Q: What does HSEsol give for tetragonal Al1 N2 Sc1 [I41/amd]?
A: The net magnetic moment μ is 0.00 μB/atom.

Q: What does DFT (PBE) give for tetragonal Ba3 S5 Si1 [I4/mcm]?
A: The calculated bandgap is 2.31 eV.

Q: What does r2SCAN+U+rVV10 give for szmikite (MnSO4·H2O)?
A: The density ρ is 2.99 g/cm3 and the decomposition energy (negative if stable) is -20 meV/atom.
When it is measured, the density is 2.95 g/cm³ (monoclinic, 298 K).

Task: estimate the the learned potential PET-OMat, at its own relaxed structure and not DFT's result for Tb2Ir2CuB [C2/m].
Answer: MLIP-relaxed volume 16.08 Å³/atom, E_f (MLIP energies, MLIP-relaxed geometries) -0.391 eV per atom and machine-learned force field energy above the hull of competing phases at MLFF-optimised geometries 271 meV/atom

Task: estimate the r2SCAN meta-GGA result for orthorhombic Al1 Ga1 O6 Si2 [Fmm2].
Answer: mean atomic volume 16.8 Å³/atom

Task: estimate the r2SCAN+U result for triclinic Cl4 Cr1 I2 W1 [P-1].
Answer: density ρ 4.13 g/cm3

Task: estimate the r2SCAN+rVV10 result for monoclinic Bi2 O2 Se3 Sr2 [C2/m].
Answer: mean atomic volume 24.2 Å³/atom
Experimentally, Bi2 O2 Se3 Sr2 (P21/c) has a volume of 24.33 Å³/atom (295 K, diffraction).

Q: What does r2SCAN+rVV10 give for monoclinic cadmium metaborate [C2/c]?
A: The density ρ is 4.52 g/cm3, the decomposition energy (negative if stable) is 51 meV/atom and the cohesive energy E_c is 5.87 eV per atom.